Calculated properties

Task: estimate the MACE-MPA-0 (machine-learned potential) result for tetragonal TaLaCa2O6 (I4/m, no. 87).
Answer: ΔEf -3.2 eV/atom

Q: What does GGA-PBE give for orthorhombic MgSeO4 (Cmcm, no. 63) (+1.5% (001) biaxial strain)?
A: The computed electronic band gap is 2.9 eV.

Task: estimate the GFN1-xTB (tight binding) result for W3MoSe8 (Pmm2) (-2% biaxial strain in the (010) plane).
Answer: volume 18 Å³/atom

Task: estimate the GGA-PBEsol result for cubic NiMoSi (F-43m, no. 216).
Answer: ΔEf 0.0 eV/atom

Task: estimate the AM05 result for anatase TiO2 (I41/amd).
Answer: computed direct gap Eg,dir 2.418 eV
As measured, it has a smallest direct gap of 3.98 eV (anatase, experiment quoted from earlier work).

Q: What does GGA-PBEsol give for cubic NaS (F-43m, no. 216)?
A: The density is 1.498 g/cm3, the mean nearest-neighbor separation is 2.706 Å, the cell parameter a is 6.249 Å and the minimum nearest-neighbour distance for Na is 2.706 Å.
When NaS (α, Na2O2 type, P-62m) is measured, the density is 2.01 g/cm³.

Q: What does GGA-PBE give for rhombohedral ZnMg6O7 (R-3m, no. 166) (-2.25% (10-10) biaxial strain)?
A: The hole conductivity effective mass (directional harmonic mean) is 1.558 m_0.

Task: estimate the vdW-DF result for Ta2NbN3 (P-62c) (remark: doubtful: it includes the strain energy of another functional's geometry).
Answer: ΔEf -1.3 eV/atom

Task: estimate the r²SCAN result for GeSi2O6 (C222) (+1.6% biaxial strain in the (001) plane, other dimensions held).
Answer: total energy per atom referenced to zero strain 6.058 meV atom⁻¹ and mean in-plane stress σ∥ (positive = tensile) 4.109 GPa

Task: estimate the PET-OMat-S (machine-learned potential) result for tetragonal Cs3KBrICl2 (P4/mmm, no. 123) (strained +1.5% in shear between [001] and [100]).
Answer: total energy per atom referenced to zero strain 0.111 meV atom⁻¹ and tangential stress 0.053 GPa

Task: estimate the r²SCAN result for h-ScN (P63/mmc, no. 194) (remark: without LO-TO splitting).
Answer: highest Γ-point phonon frequency 521 1/cm
In the lab, ScN (Fm-3m) shows a highest zone-centre phonon of 340.7 cm⁻¹ (film, spectroscopic ellipsometry).

Q: What does rVV10 give for trigonal Sc2Ge2Te5 (P-3m1, no. 164) (-2% (0001) biaxial strain)?
A: The lattice strain perpendicular to the (0001) planes is 1.488 %.